{"formula": "langasite-type Sr3Al3TaSi2O14", "xc": "G0W0 from r2SCAN, before the exciton", "calculated G0W0 band gap without excitonic effects [eV]": 7.53}
{"formula": "Nb4CrC4", "sg": "No. 87", "xc": "PBEsol", "bulk modulus B0 [GPa]": 257}
{"formula": "beta-lithium gallate", "xc": "r2SCANh", "average volume per atom [Å³ per atom]": 11, "experimental value": "volume 10.75 Å³/atom (diffraction)"}
{"formula": "La3MnN5", "sg": "No. 140", "case": "(112) surface", "xc": "r2SCAN", "work function φ [eV]": 1.7}
{"formula": "BaTiP2", "sg": "No. 62", "xc": "r2SCAN", "density [g/cm^3]": 4.26, "energy above the convex hull of competing phases [meV atom⁻¹]": 67, "E_coh per atom [eV/atom]": 4.59, "density of states at the Fermi energy [per eV per atom]": 0.03}
{"formula": "Mn3C2", "sg": "Cmcm", "xc": "r2SCAN", "density [g/cm^3]": 6.83, "E_coh per atom [eV/atom]": 4.96, "density of states at the Fermi energy [per eV per atom]": 0.317}
{"formula": "NaBa3Ge5", "sg": "Fdd2", "xc": "HSE06", "ΔEf [eV/atom]": -0.5}
{"formula": "LaMn2Ge2H", "sg": "No. 107", "xc": "r2SCAN", "total magnetic moment per atom [μ_B/atom]": 0.0}
{"formula": "MnRu2", "sg": "Cmcm", "xc": "PBEsol", "average volume per atom [Å³ per atom]": 12}
{"formula": "Ba2Zn3Se5", "sg": "No. 29", "xc": "r2SCAN", "average volume per atom [Å³ per atom]": 29}
{"formula": "YCo4Cu", "sg": "No. 187", "xc": "r2SCAN", "total magnetic moment per atom [μ_B/atom]": 1.0}
{"formula": "calcium-ferrite-type CaCr2O4", "xc": "r2SCAN+U", "density [g/cm^3]": 4.82, "energy above the convex hull of competing phases [meV atom⁻¹]": -71, "experimental value": "density 4.87 g/cm³ (β)"}
{"formula": "GeSb4Te4", "sg": "No. 164", "xc": "r2SCAN+D4", "shear modulus [GPa]": 23, "Young's modulus E [GPa]": 56}
{"formula": "AlPO4", "sg": "Imma", "case": "(101) surface", "xc": "r2SCAN", "ionization energy [eV]": 7.8}
{"formula": "AlHTe", "sg": "No. 62", "xc": "r2SCAN+rVV10", "total magnetic moment per atom [μ_B/atom]": 0.0}
{"formula": "Hf2Ti6MnB18", "sg": "No. 166", "xc": "r2SCAN", "highest magnetic moment on any atom [μB]": 3.28, "Js [T]": 0.17, "absolute spin polarisation at the Fermi level [%]": 42, "ferromagnetic stabilization energy relative to the lowest competing magnetic order [meV per magnetic atom]": 47}
{"formula": "Pt5Cd4In8", "sg": "No. 38", "xc": "r2SCAN", "density [g/cm^3]": 10.10, "energy above the convex hull of competing phases [meV atom⁻¹]": 46, "E_coh per atom [eV/atom]": 3.50, "density of states at the Fermi energy [per eV per atom]": 0.37}
{"formula": "CrNbWO6", "sg": "No. 102", "xc": "r2SCAN+U", "total magnetic moment per atom [μ_B/atom]": 0.0}
{"formula": "MnFe3B2", "sg": "No. 42", "xc": "r2SCAN", "ΔEf [eV/atom]": -0.2}
{"formula": "LiMnMoO4F", "sg": "No. 2", "xc": "r2SCAN", "density [g/cm^3]": 3.74, "energy above the convex hull of competing phases [meV atom⁻¹]": 51, "E_coh per atom [eV/atom]": 5.20}
{"formula": "Mo3PN4", "sg": "No. 8", "xc": "r2SCAN+rVV10", "ΔEf [eV/atom]": -0.4}
{"formula": "ZrWS5", "sg": "No. 7", "xc": "r2SCAN+rVV10", "density [g/cm^3]": 5.11, "energy above the convex hull of competing phases [meV atom⁻¹]": 24, "E_coh per atom [eV/atom]": 5.44}
{"formula": "NiPd6Te", "sg": "Fm-3m", "xc": "PBEsol", "shear modulus [GPa]": 39, "Young's modulus E [GPa]": 109}
{"formula": "B4C (boron carbide)", "sg": "No. 36", "xc": "HSE06", "calculated bandgap energy [eV]": 4.0, "experimental value": "B4C (R-3m): band gap 2.09 eV (optical measurements)"}